Computed values

Within PET-MAD-S 1.6 (machine-learned potential), InCdCsP2 (space group C2/m, no. 12) is found to have a K0 of 29 GPa.

Ga4SbBi3 (space group R3m, no. 160) was studied in PET-MAD-S 1.6 (machine-learned potential), where its K0 equals 44 GPa.

La2MnCo3P4 (space group P-4m2) was studied in SevenNet-0 (machine-learned potential), where its K0 equals 131 GPa.

Al3CoAg2 (space group P4/mmm, no. 123) was studied in MACE-MPA-0 (machine-learned potential), where its K0 equals 108 GPa.

NiMoV2 (space group P4/mmm, no. 123) was studied in PET-OMat-S (machine-learned potential), where its K0 equals 197 GPa.

HfZrS3Se (space group Pm) was studied in r2SCAN+D3(BJ), where its K0 equals 37 GPa.

Within PET-OMat-S (machine-learned potential), AgCu4S4 (space group P-3m1) is found to have a K0 of 80 GPa.

Sr2Cs2PAs (space group P4mm, no. 99) was studied in DFT (PBEsol), where its K0 equals 20 GPa.

Within PET-OMat-S (machine-learned potential), Al8NiTa2Ti (space group Fmmm, no. 69) (Fmmm ordering, 100% unlike pairs) is found to have a K0 of 121 GPa.

Within SevenNet-0 (machine-learned potential), Tl5Cu (space group P4/mmm, no. 123) is found to have a K0 of 30 GPa.

Rh2VMg (space group Fm-3m, no. 225) was studied in PET-OMat-S (machine-learned potential), where its K0 equals 175 GPa.

Within r2SCAN+rVV10, NiO (space group Fm-3m) (remark: doubtful) is found to have a K0 of 224 GPa. In the lab, it shows a bulk modulus of 196 GPa (NaCl type, mean cation polyhedral modulus, equals crystal's by symmetry).

Pd4LaCa3 (space group P4/mmm, no. 123) was studied in DFT (PBEsol), where its K0 equals 63 GPa.

Within SevenNet-l3i5 (machine-learned potential), Sn4Zn2Ba3 (space group C2/m, no. 12) is found to have a K0 of 27 GPa.

Within PET-OMAD-S (machine-learned potential), AlNaSiS4 (space group I-4, no. 82) is found to have a K0 of 28 GPa.

Within r2SCAN meta-GGA, Co6NbTi5 (space group Immm, no. 71) is found to have a K0 of 197 GPa.

Ni2LaN4 (space group I4_1/a, no. 88) was studied in DFT (PBEsol), where its K0 equals 145 GPa.

ZnAg7 (space group Fm-3m) was studied in DFT (PBEsol), where its K0 equals 119 GPa.

Within HSE03, NiRu2W3 (space group P4/mmm, no. 123) is found to have a K0 of 309 GPa.

Within PET-OMat-S+D3(BJ) (machine-learned potential), Zn5STe4 (space group Imm2, no. 44) is found to have a K0 of 53 GPa.

hexagonal cadmium(II) telluride was studied in r2SCAN+rVV10, where its K0 equals 42 GPa. In the lab, CdTe (F-43m) shows a bulk modulus of 43.7 GPa.

Within DFT (PBEsol), LiBaSi (space group P6_3/mmc, no. 194) (with the lattice vectors of BaZnSi) is found to have a K0 of 42 GPa.

WHfB2 (space group Amm2, no. 38) was studied in PET-OMat-S (machine-learned potential), where its K0 equals 256 GPa.

Within DFT (PBEsol), SnCd2S3 (space group C2/c, no. 15) is found to have a K0 of 74 GPa.